Computed values

| crystal | symmetry | experiment | functional | remark | result |
|---|---|---|---|---|---|
| Ta3N5 | Cmcm | Ta3N5 (orthorhombic Ta3N5, Cmcm): highest zone-centre phonon = 910 cm⁻¹ (film, 300 K, Raman spectroscopy) | r2SCAN+rVV10 | without LO-TO splitting | top optical phonon 905 cm-1 |
| cesium cadmium indium telluride CsCdInTe3 | C2/c, no. 15 | - | r2SCAN | - | lattice constant a 12.718 Å; lattice constant b 12.719 Å; lattice constant c 24.747 Å; cell angle β 97.40 degrees |
| TbVO4 (terbium vanadate) | I4_1/amd, no. 141 | C66 = 13.1 GPa | r2SCAN | - | elastic constant C33 328 GPa; elastic constant C44 48.8 GPa; elastic constant C66 16.8 GPa |
| Li2B4O7 (lithium tetraborate) | I4_1cd, no. 110 | volume = 8.85 Å³/atom (diffraction) | r2SCAN | - | volume 9.0 Å³/atom |